Calculated properties

We ran GW (G₀W₀@r²SCAN) on cubic K$_2$NbBiO$_6$ in Fm$\bar{3}$m and found that its calculated band gap is 1.9 eV.
When trigonal Al$_3$BAs$_3$Sb in P3m1 is calculated with HSE, the calculated band gap is 0.0 eV.
When tetragonal ordered Zr$_{1.5}$Hf$_{0.5}$Cu in P4/mmm is calculated with LDA, the calculated band gap is 0.0 eV.
When rhombohedral Sr$_2$AsI in R$\bar{3}$m (+1.5% strain applied along the [1$\bar{1}$00] axis) is calculated with DD-PBE0+SOC, the calculated band gap is 2.5 eV.
We ran GLLB-SC on CuPt-ordered In$_{0.5}$Al$_{0.5}$P in R3m (biaxially strained by -1% in the (0001) plane) and found that its calculated band gap is 2.3 eV. When In0.5Al0.5P (alloy, F-43m) is measured, the smallest direct gap is 2.69 eV (film, 5 K).
When HgZn3SSe3 in P3m1 is calculated with GGA-PBEsol, the calculated band gap is 0.2 eV.
We ran TASK on LaBiAl2O6 in Imm2 (-1.5% uniaxial strain along [100]) and found that its calculated band gap is 4.8 eV.
We ran HSE on RbHgBiBr5Cl in P1 and found that its calculated band gap is 3.5 eV.